{"compound": "ordered As2Te1.5S1.5", "space_group": "Cm", "system": "(001)-plane biaxial strain: -1.2%", "method": "r²SCAN+D3(BJ)", "computed E_g^dir [eV]": 0.975}
{"compound": "orthorhombic UB2C", "method": "HSE06", "remark": "doubtful: it includes the strain energy of another functional's geometry", "heat of formation [eV per atom]": -0.46}
{"compound": "Cs3SeO4F", "space_group": "I4/mcm", "method": "HSE06", "theoretical density [g/cm^3]": 4.473, "average nearest-neighbor distance [Å]": 2.250, "lattice parameter along the a axis [Å]": 8.207, "unit-cell parameter c [Å]": 12.36, "mean distance between the Cs site and its first-shell neighbors [Å]": 3.214}
{"compound": "AsCl5", "space_group": "C2/m", "system": "at 1.5 GPa", "method": "HSE06+D3", "computed E_g^dir [eV]": 2.375}
{"compound": "BaBi2Se6", "space_group": "P-31m", "method": "r²SCAN", "mean atomic volume [Å³ per atom]": 33.2}
{"compound": "β-Nb2C", "system": "under +2.25% shear between [11-20] and [1-100]", "method": "HSE06", "DOS within ~0.2 eV of E_F [states/eV per atom]": 0.294}
{"compound": "Mn2Ga3", "space_group": "P-3m1", "system": "opposite spins on successive (11-20) layers", "method": "r²SCAN", "remark": "doubtful: it includes the strain energy of another functional's geometry", "energy relative to the FM-initialized state [meV per Mn atom]": 116.7}
{"compound": "WTi2Si2C5", "space_group": "R3m", "system": "at a pressure of 10 GPa", "method": "PET-OMAD-S (machine-learned potential)", "mean atomic volume [Å³ per atom]": 11.3}
{"compound": "W3MoO12", "space_group": "I4mm", "system": "-1.2% uniaxial strain along [100]", "method": "evGW0@r²SCAN", "computed E_g^dir [eV]": 1.251, "median photon energy of the optical transitions [eV]": 5.688}
{"compound": "Rb2BaCd2Se4", "space_group": "C2/m", "method": "vdW-DF-cx", "m_e* [m_0]": 0.22}
{"compound": "A-Gd2O3", "system": "(11-20)-plane biaxial strain: +0.8%", "method": "PBEsol", "remark": "doubtful", "m_e* [m_0]": 3.11}
{"compound": "C2H5N11O2", "space_group": "P-1", "method": "HSE06+D3", "mean atomic volume [Å³ per atom]": 10.5, "measured": "volume 10.44 Å³/atom (153 K, diffraction)"}
{"compound": "Au2InPd7Sn2", "space_group": "Cm", "system": "at a pressure of 5 GPa", "method": "r²SCAN", "lattice parameter along the a axis [Å]": 5.912, "lattice constant b [Å]": 9.065, "unit-cell parameter c [Å]": 7.403, "theoretical density [g/cm^3]": 12.73, "average nearest-neighbor distance [Å]": 2.745, "distance from indium to the closest atom in its first coordination shell [Å]": 2.721}
{"compound": "6H-SiC", "space_group": "P63mc", "system": "+1.8% shear strain between [11-20] and [1-100]", "method": "HSE06+BSE", "refractive index n at 589 nm with electron-hole interaction": 2.656, "measured": "unstrained SiC (6H, P63mc): refractive index 2.655"}
{"compound": "Pd4AgGa", "space_group": "Cmmm", "method": "HSE06", "heat of formation [eV per atom]": -0.42}
{"compound": "Ti4FeC2N3", "space_group": "R3m", "method": "TM", "reflectivity at 589 nm [%]": 48.93, "index of refraction at 589 nm": 3.290, "k (589 nm)": 2.714, "index of refraction at 193 nm": 1.901, "k (193 nm)": 2.101}
{"compound": "Gd4PtHg2Ga", "space_group": "Pmmm", "system": "-0.75% uniaxial strain along [010]", "method": "PBEsol", "DOS within ~0.2 eV of E_F [states/eV per atom]": 0.850, "degree of spin polarisation around E_F [%]": 1.02, "largest atomic spin magnetic moment [μ_B]": 7.021, "strain energy [meV/atom]": 0.130, "uniaxial stress (tension positive) [GPa]": -0.346}
{"compound": "NaBa4Ta3O12", "space_group": "Im-3m", "method": "HSE06+BSE", "electron–hole binding energy of the lowest direct excitonic state [eV]": 0.984, "photon energy of the first optically allowed exciton resonance [eV]": 3.979, "refractive index n at 589 nm with electron-hole interaction": 2.143}
{"compound": "In3AlAs3P", "space_group": "P3m1", "method": "PBEsol", "mean atomic volume [Å³ per atom]": 26.1}
{"compound": "Rh6PdCu", "space_group": "C2/m", "system": "(001) in-plane biaxial strain of +1.5%, no out-of-plane cell relaxation", "method": "HSE06", "computed energy gap [eV]": 0.00}
{"compound": "Mn6B2Si", "space_group": "Immm", "system": "(100)-plane biaxial strain: -1.6%", "method": "PBEsol", "mean atomic volume [Å³ per atom]": 9.1}
{"compound": "NiRhAl2", "space_group": "Imm2", "method": "r²SCAN", "DOS within ~0.2 eV of E_F [states/eV per atom]": 0.532, "mean carrier speed at the Fermi energy [10⁵ m/s]": 4.488}
{"compound": "Ti2InN", "space_group": "R-3m", "method": "N12", "mean atomic volume [Å³ per atom]": 14.2}
{"compound": "SrNiCuAu", "space_group": "Pm", "system": "(100)-plane biaxial strain: -0.5%", "method": "PBEsol", "DOS within ~0.2 eV of E_F [states/eV per atom]": 0.466, "strain energy [meV/atom]": 0.401, "average in-plane stress (tensile positive) [GPa]": -0.568}